Simulation summary

hexagonal SrPt₂Cu₃ (P6/mmm) by r2SCAN+SOC → density of states within about 0.2 eV of the Fermi level 0.398 states/eV per atom
rhombohedral Pd₃Si₂ (R-3m), +2.4% (0001) biaxial strain by r2SCAN → volume 14.7 Å³/atom
cubic MgNiCuZn (F-43m) by TM → density of states within about 0.2 eV of the Fermi level 0.416 states/eV per atom, mean Fermi velocity 7.821 10⁵ m/s
CdInGaSe2Te2 (C2) by r2SCAN+SOC → energy of formation -0.60 eV/atom
monoclinic BeCdSe₂ (Cm), P = 1 GPa by HSE06 → calculated smallest direct gap 2.513 eV
hexagonal NaSnAs (P6₃mc) by rev-vdW-DF2 → elastic constant C33 34.33 GPa, elastic constant C44 13.64 GPa, Poisson's ratio (Hill average) 0.249
PdBr4 (I41md) by HSE03 → density of states within about 0.2 eV of the Fermi level 0.541 states/eV per atom
monoclinic Li₂SnGeSe₃S (Cm), +0.8% (100) biaxial strain by r2SCAN (remark: without LO-TO splitting) → top optical phonon 353 cm-1
tetragonal Hf₄TaW₃Si₄ (I-42m) by r2SCAN → density 12.68 g/cm³, mean distance to the nearest neighbour 2.682 Å, lattice constant a 5.322 Å, lattice constant c 14.41 Å, mean distance from Ta to its 8 nearest neighbours 2.668 Å, mean distance from W to its 8 nearest neighbours 2.660 Å
K2MoO2S2 (C2/c) by HSE06 (remark: without LO-TO splitting) → top optical phonon 911 cm-1
tetragonal Rh₃Cu (P4/mmm) by r2SCAN → phonon-limited resistivity at 300 K 6.5 μΩ cm
rhombohedral Ta₂CoAl₃ (R-3m) by PBEsol → phonon-limited resistivity at 300 K 36.9 μΩ cm
cubic CsKGeCl₆ (F-43m) by r2SCAN → mean electronic relative permittivity 2.783, long-wavelength refractive index (mean over directions) 1.668, birefringence (extraordinary less ordinary index) 0.000
tetragonal RbCa₄P₂As (P4/mmm) by PBEsol → hole mass (harmonic mean over directions) 0.503 m_e
cubic Sc₆Al₂CN (Fm-3m) by WC (remark: doubtful: it includes the strain energy of another functional's geometry) → energy of formation -0.98 eV/atom
monoclinic AgCNS (C2/c), P = 12 GPa by LDA → volume 12.9 Å³/atom; vs measured: AgCNS (C2/c) at ambient pressure: volume = 17.71 Å³/atom (diffraction)